DFT results

- orthorhombic GaAl2N3 in Immm: DFT (PBEsol) lowest zone-centre optic mode frequency (negative when imaginary) 192.0 cm-1, mean clamped-ion dielectric constant 5.936, polarization-averaged long-wavelength refractive index 2.436 [observed: GaAl2N3 (alloy, P63mc): refractive index 2.176 (film, in the basal plane, prism coupling at 632.8 nm)]
- cubic ZrNi4Pd in F-43m: SevenNet-l3i5 (machine-learned potential) lowest zone-centre optic mode frequency (negative when imaginary) 109.7 cm-1
- trigonal SnGe3 in P-3m1, under biaxial strain of -0.8% in the (0001) plane: GFN1-xTB (tight binding) lowest zone-centre optic mode frequency (negative when imaginary) 28.23 cm-1
- monoclinic ZrV3Si4 in Pm: PET-OMat-S (machine-learned potential) lowest zone-centre optic mode frequency (negative when imaginary) 169.1 cm-1
- rutile (TiO2): MACE-MPA-0 (machine-learned potential) lowest zone-centre optic mode frequency (negative when imaginary) -111.6 cm-1
- orthorhombic Al3Hf2C2N3 in Imm2: MACE-MPA-0 (machine-learned potential) lowest zone-centre optic mode frequency (negative when imaginary) -98.46 cm-1
- monoclinic Cd4SeSTe2 in Pm: PET-OMat-S (machine-learned potential) lowest zone-centre optic mode frequency (negative when imaginary) 25.00 cm-1
- rocksalt ScN in Fm-3m, under biaxial strain of +3% in the (001) plane: DFT (PBEsol) lowest zone-centre optic mode frequency (negative when imaginary) 200.3 cm-1
- rhombohedral TaWMoN3 in R3, under biaxial strain of +0.75% in the (0001) plane: DFT (PBE) lowest zone-centre optic mode frequency (negative when imaginary) 148.5 cm-1
- GeBi2S4 in R-3m: DFT (LDA) (remark: doubtful: it relaxed to a cell whose proportions differ from the given one's by over 8%) lowest zone-centre optic mode frequency (negative when imaginary) 25.43 cm-1
- CsCaI2Br in Pmmm, +2% biaxial strain in the (001) plane: DFT (PBEsol) lowest zone-centre optic mode frequency (negative when imaginary) 13.72 cm-1, mean clamped-ion dielectric constant 3.465
- orthorhombic InAlSb2 in Pmn2_1, under biaxial strain of -0.75% in the (100) plane: DFT (PBEsol) lowest zone-centre optic mode frequency (negative when imaginary) 27.91 cm-1
- AlB2-type ThNi2: DFT (PBEsol) lowest zone-centre optic mode frequency (negative when imaginary) 97.87 cm-1
- tetragonal LiZnPTe4 in I-4: PET-MAD-S 1.6 (machine-learned potential) lowest zone-centre optic mode frequency (negative when imaginary) 36.00 cm-1
- trigonal CdZn3S3Se in P3m1, under biaxial strain of +4.5% in the (0001) plane: Stillinger-Weber (force field) lowest zone-centre optic mode frequency (negative when imaginary) 60.67 cm-1
- cubic KMgH3 in Pm-3m, biaxially strained by +1.5% in the (001) plane, cell otherwise fixed: DFT (PBE) lowest zone-centre optic mode frequency (negative when imaginary) 173.6 cm-1
- orthorhombic NbZrTi2O8 in Imm2: SevenNet-0 (machine-learned potential) lowest zone-centre optic mode frequency (negative when imaginary) 77.28 cm-1
- delta′-NbN: MACE-MPA-0 (machine-learned potential) lowest zone-centre optic mode frequency (negative when imaginary) 189.0 cm-1
- orthorhombic CoNiGeSi in Pmn2_1: SevenNet-l3i5 (machine-learned potential) lowest zone-centre optic mode frequency (negative when imaginary) 126.6 cm-1
- rhombohedral Bi2Se3 in R-3m, at 6 GPa: MACE-MPA-0+D3(BJ) (machine-learned potential) lowest zone-centre optic mode frequency (negative when imaginary) 55.29 cm-1
- tetragonal WGe2 in I4/mmm, under an applied pressure of 1.5 GPa: DFT (PBE) lowest zone-centre optic mode frequency (negative when imaginary) 165.0 cm-1
- Mo2ZrCN2 in I4/mmm: PET-OMat-S (machine-learned potential) lowest zone-centre optic mode frequency (negative when imaginary) 56.83 cm-1
- trigonal In4GaAlAs6 in P3m1: PET-MAD-S 1.6 (machine-learned potential) lowest zone-centre optic mode frequency (negative when imaginary) 30.82 cm-1
- fluorite-type CoSi2, under biaxial strain of -1.5% in the (111) plane: PET-OMAD-S (machine-learned potential) lowest zone-centre optic mode frequency (negative when imaginary) 333.0 cm-1